Computed values

Formula	Symmetry	Functional	V/N [Å^3/atom]	experimental value
Ag8Al7TcF32	P-1	r2SCAN meta-GGA	12.5	-
Rb15Ag8Tb8CuCl48	No. 160	r2SCAN meta-GGA	30.3	-
TiCl4	No. 14	r2SCAN+U	32.1	volume = 29.62 Å³/atom (150 K, diffraction)
TiVO4(OH)	No. 62	r2SCAN+U+rVV10	11.7	-
PdPt3Sn4S4	No. 29	r2SCAN+rVV10	19.3	-
Cs2LiGe3As	No. 198	HSE06 hybrid DFT	31.8	-
Hf3NbC4	No. 221	r2SCAN meta-GGA	12.1	-
InAlWO6	No. 150	r2SCAN+rVV10	10.8	-
Sr2FeScO5	Ima2	r2SCAN+U	14.3	-
Lu2O2S	No. 164	r2SCAN meta-GGA	15.4	-
Ir3O8	No. 148	r2SCAN meta-GGA	10.7	-
γ-Ca2SiO4	Pnma	r2SCAN+rVV10	13.6	volume = 13.72 Å³/atom (diffraction)